First-principles data

orthorhombic Au<sub>3</sub>Tm (space group Pmmn)
functional: PBEsol
a-axis lattice constant: 4.927 Å
b-axis length: 5.961 Å
length of lattice vector c: 5.062 Å
experimental value: a = 5.068, b = 6.03, c = 4.93 Å (diffraction, on the paper's own axes)

zinc-blende InSb (space group F-43m)
functional: MS2
zone-center transverse-optic mode frequency ω<sub>TO</sub>: 172 cm-1
experimental value: zone-centre TO phonon = 185 cm⁻¹ (zincblende, k = 0)